Calculated properties

compound & symmetry & theory & isotropic aggregate V_P [km s⁻¹] & transverse sound velocity v_t of the polycrystalline aggregate [km s⁻¹] & elastic Debye temperature θ_D [K] & experiment \\
\hline
AlO4V & F-43m, no. 216 & CHGNet 0.3.0 (machine-learned potential) & 7.436 & 2.852 & 345.1 & - \\
cubic Al3Ti & - & PET-OMAD-S (machine-learned potential) & 7.122 & 4.115 & 546.7 & Al3Ti (I4/mmm): Debye temperature 681 K (single crystal, 295 K, from elastic constants, ultrasonic velocities) \\
Cd2ScZn & F-43m, no. 216 & PET-OMat-S (machine-learned potential) & 3.726 & 1.898 & 234.2 & - \\
FeNiSi2 & P4/mmm, no. 123 & GGA-PBEsol & 6.366 & 2.609 & 399.9 & - \\
CsNa2SbSe3S & Cm & GGA-PBEsol & 2.686 & 1.399 & 147.2 & - \\
BiCa2Mg2P2SbSr2 & Cm, no. 8 & HSE & 4.372 & 2.572 & 276.2 & - \\
AlGa2N2P & Cm, no. 8 & r²SCAN & 7.621 & 4.401 & 609.3 & - \\
AsBa4 & Pm-3m, no. 221 & SevenNet-0 (machine-learned potential) & 3.726 & 1.387 & 122.4 & - \\
NaSrSb & F-43m & PET-OMAD-S (machine-learned potential) & 3.179 & 1.698 & 171.0 & - \\
Al5PAs2Sb2 & Imm2 & HSE12s & 5.779 & 3.312 & 375.9 & - \\
L12 TiNi3 & Pm-3m & PET-OMat-S (machine-learned potential) & 6.307 & 3.405 & 499.0 & - \\
F6K2S & Fm-3m, no. 225 & PET-MAD-S 1.6 (machine-learned potential) & 3.726 & 2.051 & 276.7 & - \\
Pt3Ta & Pm-3m, no. 221 & PET-OMat-S (machine-learned potential) & 4.260 & 1.740 & 233.1 & - \\
OScY3 & Pm-3m, no. 221 & MACE-MPA-0 (machine-learned potential) & 5.231 & 3.090 & 356.1 & - \\
YScAg2 & P4/mmm & GGA-PBEsol & 4.210 & 2.076 & 250.8 & - \\
AuBiSn & F-43m, no. 216 & MACE-MPA-0 (machine-learned potential) & 2.481 & 0.767 & 85.64 & - \\
CoFe3Mg2Sc6 & I4mm, no. 107 & GGA-PBEsol & 5.583 & 3.091 & 396.2 & - \\
F6LiSb & Fm-3m, no. 225 & PET-MAD-S 1.6 (machine-learned potential) & 4.153 & 2.282 & 308.0 & - \\
AgCl6CsFrTl & F-43m, no. 216 & PBEsol+SOC & 3.074 & 1.499 & 163.5 & - \\
AlGa3NPSb2 & Pm, no. 6 & HSE & 5.119 & 2.958 & 355.2 & - \\
Au5Ru & Cmmm, no. 65 & GGA-PBEsol & 3.474 & 1.329 & 176.6 & - \\
BiBr4CdCl2In & C2, no. 5 & GGA-PBEsol & 2.293 & 1.081 & 112.4 & - \\
CsInH4 & F-43m & PET-OMAD-S (machine-learned potential) & 1.828 & 1.360 & 156.6 & - \\
AlBaH6Na & F-43m, no. 216 & PET-OMAD-S+D3(BJ) (machine-learned potential) & 4.671 & 2.701 & 393.9 & - \\